{"compound": "ordered In0.5Sc0.5N", "space_group": "I-42d", "method": "PBEsol on HSE06 bands+SOC", "mean mobility of electrons over crystal directions at 300 K [cm²/(V s)]": 335.3, "μ_e,ab (300 K) [cm²/(V s)]": 329.8, "electron mobility along the c axis at 300 K [cm²/(V s)]": 346.2, "hole mobility μ_h at 300 K (averaged over directions) [cm²/(V s)]": 12.69, "hole mobility within the (001) plane at 300 K [cm²/(V s)]": 13.25, "hole mobility along the c axis at 300 K [cm²/(V s)]": 11.58}
{"compound": "cubic BAs", "system": "[110], [001] shear strain component = +1.12%", "method": "r2SCAN0", "calculated band-gap energy [eV]": 2.6, "experimental value": "unstrained BAs (zincblende, F-43m): band gap 1.83 eV (single crystal, UV-Vis transmission)"}
{"compound": "HfZr3CN3", "space_group": "Pmm2", "method": "MS1", "mean atomic volume [Å³ per atom]": 12}
{"compound": "NaAgAl2S4", "space_group": "I-4", "system": "(001) biaxial strain, ε = +2%", "method": "r²SCAN", "softest optical mode frequency at q = 0 (negative if unstable) [cm-1]": 59.47}
{"compound": "YNi2GeAs", "space_group": "Fmm2", "method": "HSE", "calculated band-gap energy [eV]": 0.0}
{"compound": "TlAsF6", "space_group": "R-3m", "method": "GGA-PBEsol", "mean high-frequency relative permittivity": 2.407, "long-wavelength index of refraction (isotropic average)": 1.552, "birefringence (n_e − n_o)": 0.032}
{"compound": "HfSe2Br2", "space_group": "P-1", "method": "HSE06+D3(BJ)", "remark": "doubtful", "m_e* [mₑ]": 1.40}
{"compound": "InPOS3", "space_group": "P1", "method": "GGA-PBEsol", "m_e* [mₑ]": 0.44}
{"compound": "RbK2TeF", "space_group": "P4/mmm", "method": "GGA-PBEsol", "softest optical mode frequency at q = 0 (negative if unstable) [cm-1]": 58.74}
{"compound": "half-Heusler VCoSn", "method": "HSE", "mean atomic volume [Å³ per atom]": 16}
{"compound": "ordered In1.5Ga0.5S1.5Se1.5", "space_group": "R3", "system": "(0001) biaxial strain, ε = -1%", "method": "HSE12", "calculated band-gap energy [eV]": 0.7}
{"compound": "MgZn2AsClI2", "space_group": "Pm", "method": "GGA-PBEsol", "transverse sound velocity v_t of the polycrystalline aggregate [km/s]": 1.634, "Θ_D (elastic) [K]": 176.4}
{"compound": "WMoRuNi", "space_group": "Pmmm", "method": "PET-OMat-S (machine-learned potential)", "isotropic shear modulus μ (Hill approximation) [GPa]": 115.3, "Young's modulus E in the Hill approximation [GPa]": 302.2, "Voigt-Reuss-Hill Poisson ratio ν_VRH": 0.310, "longitudinal sound speed in the polycrystalline material [km/s]": 5.679, "transverse sound velocity v_t of the polycrystalline aggregate [km/s]": 2.979, "Θ_D (elastic) [K]": 411.2}
{"compound": "TiMoReS6", "space_group": "Cm", "system": "under an applied pressure of 4.5 GPa", "method": "rVV10", "softest optical mode frequency at q = 0 (negative if unstable) [cm-1]": 116.2}
{"compound": "Li3NbO4", "space_group": "I-42m", "method": "HSE", "calculated band-gap energy [eV]": 7.1}
{"compound": "Ta4NiCo", "space_group": "I422", "method": "revTPSS", "mean density of states in a window of roughly ±0.2 eV centred on E_F [states/eV per atom]": 0.941}
{"compound": "InGa2SbAs2", "space_group": "Imm2", "method": "HSE12", "calculated band-gap energy [eV]": 0.7}
{"compound": "PbSnSeTe", "space_group": "R3m", "method": "PET-OMAD-S (machine-learned potential)", "mean atomic volume [Å³ per atom]": 30}
{"compound": "ordered ZnS0.375Se0.125Te0.5", "space_group": "P3m1", "method": "PET-OMat-S (machine-learned potential)", "elastic tensor component C44 [GPa]": 17.19, "Voigt-Reuss-Hill Poisson ratio ν_VRH": 0.311, "longitudinal sound speed in the polycrystalline material [km/s]": 3.970, "transverse sound velocity v_t of the polycrystalline aggregate [km/s]": 2.078, "Θ_D (elastic) [K]": 235.8}
{"compound": "WRu2Zn", "space_group": "Fm-3m", "system": "at 2.5 GPa", "method": "r²SCAN", "remark": "without LO-TO splitting", "highest-frequency Γ mode without LO–TO splitting [cm-1]": 253}
{"compound": "Na3H2At", "space_group": "I4/mmm", "system": "(001) biaxial strain, ε = -2%", "method": "r²SCAN", "elastic strain energy [meV/atom]": 3.086, "mean biaxial stress (tension positive) [GPa]": -1.234}
{"compound": "ordered Cd0.5Zn0.5GeSb2", "space_group": "I-4", "method": "LDA", "formation energy per atom [eV/atom]": 0.0}
{"compound": "ordered GaP0.4As0.4Sb0.2", "space_group": "R3m", "system": "at the lattice parameters of In5P2As2Sb", "method": "GFN1-xTB (tight binding)", "remark": "without LO-TO splitting", "highest-frequency Γ mode without LO–TO splitting [cm-1]": 260}
{"compound": "NbPt2", "space_group": "Immm", "method": "r²SCAN", "mean density of states in a window of roughly ±0.2 eV centred on E_F [states/eV per atom]": 0.524, "⟨v_F⟩ [10⁵ m/s]": 6.406}